First-principles data

[PET-OMAD-S (machine-learned potential)] KNaCu2TeSe (P3m1), 1 + 1 superlattice: shear modulus (Hill average) = 21.30 GPa, Young's modulus (Hill average) = 53.36 GPa, highest zone-centre vibration of the computed cell = 235.2 cm⁻¹, Poisson's ratio (Hill average) = 0.253, longitudinal speed of sound in a polycrystal = 3.725 km/s, transverse speed of sound in a polycrystal = 2.143 km/s
[PBEsol] Ba3PtPd4Au4 (#12), 1 + 1 superlattice: volume = 20.8 Å³/atom
[OFR2] ordered PdPtSi0.5Ge0.5 (#156), 2 + 2 superlattice (remark: doubtful: it includes the strain energy of another functional's geometry): energy of formation = -0.56 eV/atom
[r2SCAN+rVV10] 1T-manganese diselenide (#164): volume = 20.9 Å³/atom; vs expt.: MnSe2 (Pa-3): volume 22.02 Å³/atom (diffraction)
[r2SCAN] Sr3MgSe2S2 (#99), 4 + 4 superlattice (remark: doubtful: the result may have an error that comes from the set-up or the analysis): mean electron mass = 0.45 m_e
[mBJ] ordered In0.5Ga0.5P (#65), 3 + 3 superlattice: hole mass (harmonic mean over directions) = 0.398 m_e
[HSE06] Be8CoIrAl2 (#115), 1 + 1 superlattice: volume = 9.0 Å³/atom
[r2SCAN+D3(BJ)] silicon phosphide, isolated sheet, two layers, parallel, P over P: binding energy of the two layers = 0.190 J/m²